| crystal | space group | system | method | result | observed |
|---|---|---|---|---|---|
| β-cristobalite SiO₂ | #122 | +1.5% biaxial strain in the (001) plane | r2SCAN | unit cell dimension a 5.039 angstrom; lattice parameter c 7.289 angstrom; density ρ 2.156 g cm⁻³; mean nearest-neighbour distance 1.612 angstrom; shortest bond length from Si to its first coordination sphere 1.612 angstrom; longest Si bond length in the first coordination shell 1.612 angstrom | unstrained SiO2 (amorphous, fused quartz): density 2.2 g/cm³ (298 K); unstrained SiO2 (β-cristobalite, I-42d): a = 5.07, c = 7.17 Å |
| tetragonal B₂NP | #122 | - | PBEsol | unit cell dimension a 4.105 angstrom; lattice parameter c 8.071 angstrom; density ρ 3.253 g cm⁻³; mean nearest-neighbour distance 1.705 angstrom; shortest bond length from N to its first coordination sphere 1.630 angstrom; longest N bond length in the first coordination shell 1.630 angstrom | - |
| β1-Cu3Al | Fm-3m | - | PBEsol | unit cell dimension a 5.768 angstrom; density ρ 7.533 g cm⁻³; mean nearest-neighbour distance 2.498 angstrom; shortest bond length from Cu to its first coordination sphere 2.498 angstrom; longest Cu bond length in the first coordination shell 2.498 angstrom | a = 5.84 Å (β1, unstable phase, about 300 C) |
| trigonal AlBNP | #156 | - | PBEsol | unit cell dimension a 3.155 angstrom; lattice parameter c 5.305 angstrom; density ρ 3.006 g cm⁻³; mean nearest-neighbour distance 1.766 angstrom; shortest bond length from B to its first coordination sphere 1.595 angstrom; longest B bond length in the first coordination shell 1.595 angstrom | - |
| trigonal Pt₂Al₃ | #164 | -0.5% uniaxial strain along [0001] | PBEsol | unit cell dimension a 4.209 angstrom; lattice parameter c 5.161 angstrom; density ρ 9.880 g cm⁻³; mean nearest-neighbour distance 2.508 angstrom; shortest bond length from Pt to its first coordination sphere 2.491 angstrom; longest Pt bond length in the first coordination shell 2.962 angstrom | unstrained Pt2Al3 (Ni2Al3 type, P-3m1): a = 4.208, c = 5.172 Å; unstrained Pt2Al3 (phase not stated): density 9.862 g/cm³ (phase stable below 1794 K, X-ray) |
| InGaP2 | P3m1 | +3.6% uniaxial strain along [0001] | PBEsol | unit cell dimension a 3.956 angstrom; lattice parameter c 6.829 angstrom; density ρ 4.422 g cm⁻³; mean nearest-neighbour distance 2.433 angstrom; shortest bond length from Ga to its first coordination sphere 2.404 angstrom; longest Ga bond length in the first coordination shell 2.419 angstrom | - |
| rock-salt ScS | Fm-3m | - | PBEsol | unit cell dimension a 5.143 angstrom; density ρ 3.760 g cm⁻³; mean nearest-neighbour distance 2.572 angstrom; mean separation ⟨d⟩ between sulfur and its 6 closest neighbors 2.572 angstrom | a = 5.165 Å (NaCl type), density 3.66 g/cm³ (NaCl type, 298 K) |
| Li2CuSb | F-43m | -2% uniaxial strain along [111] | PBEsol | unit cell dimension a 6.221 angstrom; density ρ 5.498 g cm⁻³; mean nearest-neighbour distance 2.648 angstrom; shortest bond length from Cu to its first coordination sphere 2.645 angstrom; longest Cu bond length in the first coordination shell 2.710 angstrom; average lateral strain 0.195 % | - |
| hexagonal NbB₂ | - | +2% biaxial strain in the (11-20) plane | PBEsol | unit cell dimension a 3.135 angstrom; lattice parameter c 3.353 angstrom; density ρ 6.763 g cm⁻³; mean nearest-neighbour distance 2.005 angstrom; shortest bond length from Nb to its first coordination sphere 2.448 angstrom; longest Nb bond length in the first coordination shell 2.477 angstrom | unstrained NbB2 (hexagonal, P6/mmm): density 6.98 g/cm³; unstrained NbB2 (ε, AlB2 type, P6/mmm): a = 3.089, c = 3.3 Å |
| griceite (LiF) | - | at 3 GPa | PBEsol | unit cell dimension a 3.948 angstrom; density ρ 2.799 g cm⁻³; mean nearest-neighbour distance 1.974 angstrom; shortest bond length from Li to its first coordination sphere 1.974 angstrom; longest Li bond length in the first coordination shell 1.974 angstrom; volume change -3.700 % | LiF (Fm-3m) at ambient pressure: a = 4.017 Å; LiF (cubic, Fm-3m) at ambient pressure: density 2.64 g/cm³ (298 K) |
| ReSi | P213 | - | PBEsol | unit cell dimension a 4.764 angstrom; density ρ 13.17 g cm⁻³; mean nearest-neighbour distance 2.398 angstrom | a = 4.775 Å (FeSi type), density 13.04 g/cm³ (X-ray) |
| tetragonal AlBN₂ | #115 | - | r2SCAN | unit cell dimension a 2.797 angstrom; lattice parameter c 8.200 angstrom; density ρ 3.406 g cm⁻³; mean nearest-neighbour distance 1.713 angstrom; shortest bond length from Al to its first coordination sphere 1.829 angstrom; longest Al bond length in the first coordination shell 1.836 angstrom | - |
| tetragonal Ti₂CuAl | #139 | - | PBEsol | unit cell dimension a 3.862 angstrom; lattice parameter c 7.873 angstrom; density ρ 5.267 g cm⁻³; mean nearest-neighbour distance 2.731 angstrom | - |
| rutile-type IrO₂ | - | at 6 GPa | PBEsol | unit cell dimension a 4.448 angstrom; lattice parameter c 3.155 angstrom; density ρ 11.93 g cm⁻³; mean nearest-neighbour distance 1.945 angstrom; shortest bond length from O to its first coordination sphere 1.945 angstrom; longest O bond length in the first coordination shell 1.982 angstrom | IrO2 (rutile, P42/mnm) at ambient pressure: a = 4.499, c = 3.155 Å; IrO2 (tetragonal, P42/mnm) at ambient pressure: density 11.66 g/cm³ |
| NaCl-type NaBr | - | +1% biaxial strain in the (111) plane | r2SCAN | unit cell dimension a 5.956 angstrom; density ρ 3.236 g cm⁻³; mean nearest-neighbour distance 2.978 angstrom; shortest bond length from Na to its first coordination sphere 2.978 angstrom; longest Na bond length in the first coordination shell 2.978 angstrom; ε_⊥ (normal to the (111) plane) -0.813 % | unstrained NaBr (B1, Fm-3m): density 3.202 g/cm³; unstrained NaBr (rock salt, Fm-3m): a = 5.974 Å (298 K) |
| zinc-blende ZnS | #216 | - | PBEsol | unit cell dimension a 5.358 angstrom; density ρ 4.207 g cm⁻³; mean nearest-neighbour distance 2.320 angstrom; mean separation ⟨d⟩ between sulfur and its 4 closest neighbors 2.320 angstrom | a = 5.41 Å (quoted from Landolt-Börnstein), density 4.09 g/cm³ (sphalerite) |
| β-Li₃Sb | - | - | PBEsol | unit cell dimension a 6.492 angstrom; density ρ 3.461 g cm⁻³; mean nearest-neighbour distance 2.811 angstrom | a = 6.572 Å (powder), density 3.34 g/cm³ (β, BiF3 type, X-ray density) |
| Au | Im-3m | - | PBEsol | unit cell dimension a 3.242 angstrom; density ρ 19.20 g cm⁻³; mean nearest-neighbour distance 2.807 angstrom; mean separation ⟨d⟩ between gold and its 8 closest neighbors 2.807 angstrom | Au (Fm-3m): density 19.3 g/cm³ (pure) |
| rhombohedral Al₄C₃ | - | -2.4% biaxial strain in the (0001) plane | PBEsol | unit cell dimension a 3.259 angstrom; lattice parameter c 25.17 angstrom; density ρ 3.099 g cm⁻³; mean nearest-neighbour distance 1.946 angstrom; shortest bond length from Al to its first coordination sphere 1.913 angstrom; longest Al bond length in the first coordination shell 2.195 angstrom | unstrained Al4C3 (R-3m): a = 3.33, c = 24.89 Å (X-ray diffraction); unstrained Al4C3 (hexagonal, R-3m): density 2.95 g/cm³ (298 K) |
| hexagonal MoP | - | -1% uniaxial strain along [11-20] | PBEsol | unit cell dimension a 3.207 angstrom; lattice parameter c 3.178 angstrom; density ρ 7.496 g cm⁻³; mean nearest-neighbour distance 2.433 angstrom; shortest bond length from Mo to its first coordination sphere 2.433 angstrom; longest Mo bond length in the first coordination shell 2.439 angstrom | unstrained MoP (P-6m2): density 7.34 g/cm³; unstrained MoP (hexagonal, P-6m2): a = 3.222, c = 3.191 Å |